Task: estimate the r2SCAN0 result for scheelite-type lead tungstate [I4_1/a, #88].
Answer: bulk modulus 78 GPa
In the lab, PbWO4 (I41/a) shows a bulk modulus of 67 GPa.

Task: estimate the revPBE result for zincblende copper(I) bromide.
Answer: energy of formation -0.22 eV per atom
Experimentally, CuBr (F-43m) has a formation enthalpy of -105 kJ/mol, or -0.5441 eV/atom (zincblende, 298 K).

Q: What does r2SCAN+U give for Pb2(VO)3(SeO3)5 [Pnma]?
A: The energy of formation is -1.51 eV per atom.

Task: estimate the r2SCANh result for scheelite-type barium molybdate [I4_1/a, #88] (on the r2SCAN structure).
Answer: calculated least direct gap 5.35 eV
Experimentally, it has an optical gap of 4.3 eV (scheelite, powder, solid-state synthesis at 900 C, crystallite size 154 nm, UV-Vis absorption).

Q: What does PBE give for CsCl-type YRh?
A: The volume is 20.2 Å³ per atom.
As measured, YRh (Pm-3m) has a volume of 19.77 Å³/atom (diffraction).

Q: What does MS2 give for monoclinic chromium(II) fluoride [P2_1/c, #14]?
A: The lattice constant a is 3.664 Å, the lattice constant b is 4.626 Å, the lattice constant c is 5.483 Å and the cell angle β is 121.31 degrees.
As measured, it has a = 3.513, b = 4.713, c = 5.565 Å (293 K, powder XRD, on the paper's own axes).

Task: estimate the PBEsol result for lithium fluoride.
Answer: energy of formation -2.96 eV per atom
In the lab, LiF (Fm-3m) shows a formation enthalpy of -146.3 kcal/mol (rock-salt).

Q: What does vdW-DF-cx give for TiOCl [Pmmn]?
A: The spin moment of Ti is 0.00 μB.

Task: estimate the r2SCAN result for rock-salt TiN [Fm-3m] (remark: without LO-TO splitting).
Answer: top optical phonon 523 cm⁻¹

Task: estimate the r2SCAN result for rhombohedral chromium tribromide [R-3, #148] (remark: with HSE06's ε∞).
Answer: highest phonon at Γ with LO-TO splitting 311 cm⁻¹

Q: What does revPBE give for cubic BaTiO3 [Pm-3m]?
A: The calculated band gap is 1.76 eV.
Measurements on it find a band gap of 3.41 eV (thermal gap from high-temperature equilibrium conductivity (above 600 C), conductivity minimum vs PO2).

Q: What does LAK give for orthorhombic CsDyCdSe3 [Cmcm, #63]?
A: The lattice constant a is 4.332 Å, the lattice constant b is 16.155 Å and the lattice constant c is 11.302 Å.
Measurements on CsDyCdSe3 (Cmcm) find a = 4.242, b = 15.827, c = 11.083 Å (153 K, diffraction, on the paper's own axes).